1. AgPdIn2Bi2 (No. 22): PET-MAD-S 1.6 (machine-learned potential) cell volume per atom 23.8 Å3/atom
2. half-Heusler TiPtGe (F-43m): r²SCAN cell volume per atom 17.5 Å3/atom
3. Co2AlSi (No. 71): HSE06 cell volume per atom 10.8 Å3/atom
4. KAu2PSe4 (No. 23): r²SCAN cell volume per atom 28.5 Å3/atom
5. Mg4AuIn (No. 97): SCAN cell volume per atom 21.2 Å3/atom
6. K2RbScI6 (No. 146): SevenNet-l3i5 (machine-learned potential) cell volume per atom 50.1 Å3/atom
7. AgTlSe (Pnma): SevenNet-l3i5 (machine-learned potential) cell volume per atom 25.6 Å3/atom [lab value: volume 25.11 Å³/atom (diffraction)]
8. CuAlSe2 (Pm), at 0.5 GPa: r²SCAN+D3(BJ) cell volume per atom 20.7 Å3/atom [lab value: CuAlSe2 (I-42d) at ambient pressure: volume 21.54 Å³/atom (diffraction)]
9. CsRb3H4Se4 (No. 1): HSE06 cell volume per atom 31.5 Å3/atom
10. Bi2AsPSe8 (No. 1): vdW-DF3-opt2 cell volume per atom 27.3 Å3/atom
11. NbGa (No. 65): WC cell volume per atom 16.3 Å3/atom
12. YPdAl5 (No. 123): BLYP cell volume per atom 19.3 Å3/atom
13. K3F2Br (Immm), +3% uniaxial strain along [100]: SevenNet-0 (machine-learned potential) cell volume per atom 27.0 Å3/atom
14. Tl2Ga2AlSb5 (No. 160): LDA cell volume per atom 31.0 Å3/atom
15. B6O (No. 166), under an applied pressure of 2 GPa: optPBE-vdW cell volume per atom 7.4 Å3/atom [lab value: B6O (R-3m) at ambient pressure: volume 7.34 Å³/atom (diffraction)]
16. SrGe2Te3 (P-3m1): rSCAN cell volume per atom 30.5 Å3/atom